Computed values

| Crystal | Space group | Case | measured | Method | Remark | Result |
|---|---|---|---|---|---|---|
| ordered TiSi₀.₇₅Ge₀.₂₅ | P2/m, #10 | -1.6% uniaxial deformation along [001] | - | SevenNet-l3i5 (machine-learned potential) | doubtful | energy relative to the unstrained cell 0.878 meV/atom; uniaxial stress, positive in tension -1.101 GPa |
| TiVO₄ | Cm, #8 | (010) in-plane biaxial strain of +2.4% | - | PBE | - | magnetic moment 0.2 μB/atom |
| Sc₅GaN₆ | C2/m, #12 | - | - | MACE-MPA-0 (machine-learned potential) | - | formation energy -1.6 eV/atom |
| Pd5InAs | P4/mmm | +1% biaxial strain in the (001) plane | - | PBE | - | strain normal to the (001) plane -1.000 % |
| Pd₃NiGe₄ | Pm, #6 | under an applied pressure of 7.5 GPa | - | PBEsol | - | lattice constant a 5.550 Å; lattice constant b 3.486 Å; lattice constant c 6.000 Å; density 9.562 g/cm³; mean distance to the nearest neighbour 2.410 Å; shortest distance from Ge to its first shell of neighbours 2.381 Å |
| Pt₃Ni₅Si₄ | P3m1, #156 | (101̄0) in-plane biaxial strain of +2.25% | - | PBEsol | - | density of states within about 0.4 eV of the Fermi level 0.415 states/eV per atom; energy relative to the unstrained cell 6.916 meV/atom; mean in-plane stress, positive in tension 4.306 GPa |
| Ni₄HgGe | P6̄m2, #187 | - | - | WC | - | theoretical band gap 0.0 eV |
| ordered Rb₀.₅Li₀.₅NbO₃ | R32, #155 | - | - | PBE | - | volume 13 Å³/atom |
| ordered Ba₀.₅Sr₀.₅VO₃ | Fm3̄m, #225 | - | - | PBEsol | - | density 6.076 g/cm³; mean distance to the nearest neighbour 2.093 Å; lattice constant a 7.732 Å; mean distance from the V site to its 6 nearest neighbours 1.933 Å |
| HfZr2S6 | P-3m1 | -3% biaxial strain in the (0001) plane | - | PBEsol | - | strain normal to the (0001) plane 7.750 % |
| YScB₂N₄ | Cm, #8 | - | - | PBE | - | theoretical smallest direct gap 0.740 eV |
| Pb₂ZnS₃ | I4/mmm, #139 | - | - | MACE-MPA-0 (machine-learned potential) | - | elastic constant C11 55.46 GPa; elastic constant C12 27.13 GPa; elastic constant C13 3.10 GPa; elastic constant C33 25.33 GPa; elastic constant C44 -3.69 GPa |
| Li₃CuO₃ | P4₂/mnm, #136 | - | - | LDA+U | - | volume 9 Å³/atom |
| FeCoNi | Imm2, #44 | - | - | PBEsol | - | theoretical band gap 0.0 eV |
| Li₄InVO₆ | Cm, #8 | - | - | PBEsol | - | lattice constant a 5.593 Å; lattice constant b 9.934 Å; lattice constant c 4.968 Å; density 3.483 g/cm³; mean distance to the nearest neighbour 1.808 Å; β of the conventional cell 90.36 ° |
| BaPbSn₂O₆ | Amm2, #38 | (001) in-plane biaxial strain of +1% | - | r2SCAN | without LO-TO splitting | highest zone-center phonon 669 cm-1 |
| La₂NiAlO₆ | P4/mmm, #123 | - | - | PBEsol | - | volume 11 Å³/atom |
| In₂Ga₂SbBi₃ | Pm, #6 | (001) in-plane biaxial strain of -3.6% | - | MACE-MPA-0 (machine-learned potential) | - | energy relative to the unstrained cell 5.751 meV/atom; mean in-plane stress, positive in tension -0.747 GPa |
| eta2-AlCu | C2/m, #12 | (001) in-plane biaxial strain of +2% | - | r2SCAN | - | density of states within about 0.2 eV of the Fermi level 0.194 states/eV per atom; energy relative to the unstrained cell 7.566 meV/atom; mean in-plane stress, positive in tension 4.539 GPa |
| ordered Ge₂.₅Si₀.₅N₄ | R3̄m, #166 | (0001) in-plane biaxial strain of -2.4% | - | PBEsol | - | theoretical smallest direct gap 2.130 eV |
| Mn2NiAuSb2 | R3m | at 6 GPa | - | PBEsol | - | magnetic moment 1.5 μB/atom |
| ordered Ge₀.₇₅Si₀.₂₅ | P4̄m2, #115 | uniaxial ε_[100] = +1.5%, ε⊥ = 0 | - | TASK | - | theoretical smallest direct gap 1.016 eV |
| ordered In₀.₇₅Ga₀.₂₅Se₀.₇₅S₀.₂₅ | - | 2D slab, in-plane εxx = εyy = -1.5% | - | MS2 | - | electron effective mass 0.25 m_e |
| C40 TaSi2 | P6222 | - | bulk modulus = 192.5 GPa (295 K, resonant ultrasound spectroscopy) | PET-OMAD-S (machine-learned potential) | - | bulk modulus 179 GPa |
| ordered Mn₂In₀.₅Al₀.₅B₂ | Cmmm, #65 | - | - | r2SCAN | - | density 6.362 g/cm³; mean distance to the nearest neighbour 2.063 Å; lattice constant a 2.999 Å; lattice constant b 11.60 Å; lattice constant c 6.077 Å; mean distance from the Mn site to its 6 nearest neighbours 2.233 Å |
| CdI2-type iron(II) bromide | P3̄m1, #164 | - | saturation moment per atom = 1.416 μB (in a saturating field, 4.2 K, magnetization above the metamagnetic transition at 3.15 T) | vdW-DF | - | magnetic moment 1.3 μB/atom |
| ZnSiO₃ (zinc metasilicate) | R32, #155 | +1.5% uniaxial deformation along [112̄0] | - | MACE-MPA-0 (machine-learned potential) | - | energy relative to the unstrained cell 1.075 meV/atom; uniaxial stress, positive in tension 2.471 GPa |
| NbSe₂ (niobium diselenide) | - | 2D slab, in-plane εxx = εyy = +2.4% | - | SevenNet-0 (machine-learned potential) | without LO-TO splitting | highest zone-center phonon 261 cm-1 |
| ordered Mg₀.₅Zn₀.₅Se | P4̄m2, #115 | - | - | PBE | - | hole mass (harmonic mean over directions) 0.355 m_e |
| rokühnite (H₄FeO₂Cl₂) | - | (010) in-plane biaxial strain of +0.5% | - | PBEsol+U | - | largest spin moment on one atom 3.775 μB |
| Sc₅AlN₆ | C2/m, #12 | uniaxial ε_[100] = +1%, ε⊥ = 0 | - | PBE | - | mean distance to the nearest neighbour 2.206 Å; shortest distance from N to its first shell of neighbours 2.160 Å; longest distance from N to its first shell of neighbours 2.283 Å |
| perovskite barium stannate | - | under an applied pressure of 6 GPa | BaSnO3 (perovskite, Pm-3m) at ambient pressure: band gap = 3.1 eV | HSE06@PBE | - | theoretical band gap 2.6 eV |